First-principles data

triclinic BaB2SiS6 [P1, No. 1] was studied in DFT-PBEsol, where its V/N equals 19 A^3/atom.
monoclinic GaSn2CuO4 [C2/m, No. 12] (uniaxial strain ∥ [001]: +3%, transverse dimensions constant) was studied in DFT-HSE06, where its computed minimum direct band gap equals 2.498 eV, its ΔE vs. the undeformed cell equals 7.735 meV/atom and its uniaxial stress (tension positive) equals 5.518 GPa.
Within DFT (LDA), tetragonal InMgCa [P4/nmm, No. 129] (external pressure of 3 GPa) is found to have a V/N of 25 A^3/atom.
cubic TaInSr2O6 [Fm-3m, No. 225] was studied in DFT-HSE06, where its V/N equals 14 A^3/atom. In experiments on it, the volume is 13.84 Å³/atom (diffraction).
monoclinic TaCa4SbN6 [C2, No. 5] was studied in DFT-PBEsol (remark: doubtful), where its mean high-frequency relative permittivity equals 6.249 and its long-wavelength index of refraction (isotropic average) equals 2.500.
Within DFT-r2SCAN, tetragonal CaPbF4 [P4/mmm, No. 123] is found to have a lowest optical phonon frequency at Γ (imaginary shown as negative) of 104.4 cm⁻¹, a directionally averaged lattice thermal conductivity κL at 300 K of 2.827 W/(m K), a κL perpendicular to c at 300 K of 3.059 W/(m K), a c-axis phonon thermal conductivity κph at T = 300 K of 2.363 W/(m K) and an average lattice thermal conductivity of the isotopically pure crystal at 300 K of 2.830 W/(m K).
trigonal ordered Sr0.5Ca0.5PtGa [P-3m1, No. 164] was studied in DFT-PBEsol, where its average DOS within approximately ±0.2 eV of the Fermi level equals 0.576 states/eV per atom, its free-carrier plasma energy averaged over all directions equals 5.319 eV, its free-carrier plasma energy in the ab plane equals 6.278 eV, its free-carrier plasma energy in the c direction equals 2.458 eV, its direction-averaged ρλ equals 12.84 10⁻¹⁶ Ω m² and its (ρλ)_ab equals 9.470 10⁻¹⁶ Ω m².
Within MS-PBEl, rhombohedral Zn2Pb3Te5 [R3m, No. 160] (remark: doubtful: it includes the strain energy of another functional's geometry) is found to have an E_f of -0.3 eV atom⁻¹.
rhombohedral In4BSb5 [R3m, No. 160] was studied in DFT-PBEsol, where its average DOS within approximately ±0.2 eV of the Fermi level equals 0.099 states/eV per atom.
Rb2LuInI6 [Fm-3m] was studied in PET-MAD-S 1.6 (machine-learned potential), where its highest Γ-point phonon frequency of the simulation cell equals 128.5 cm⁻¹.
Al6P5As [P-4m2] was studied in DFT-PBEsol, where its E_f equals -0.6 eV atom⁻¹.
Within DFT-PBEsol, monoclinic ordered Sc0.25In0.25Al0.5N [P2/m, No. 10] (remark: without LO-TO splitting) is found to have a highest optical phonon frequency at Γ of 658 cm⁻¹.
Within GFN1-xTB (tight binding), tetragonal Ga2InP3 [I-4m2, No. 119] (biaxially strained by -1.2% in the (001) plane) (remark: without LO-TO splitting) is found to have a highest optical phonon frequency at Γ of 355 cm⁻¹.
monoclinic InKSiGeO6 [C2, No. 5] was studied in DFT-PBEsol, where its E_f equals -2.1 eV atom⁻¹.
Within vdW-DF3-opt2, monoclinic Pb3Ca2O8 [C2/m, No. 12] (external pressure of 15 GPa) is found to have a V/N of 14 A^3/atom.
orthorhombic ordered EuS0.25Se0.5Te0.25 [Cmmm, No. 65] was studied in DFT-r2SCAN, where its V/N equals 29 A^3/atom.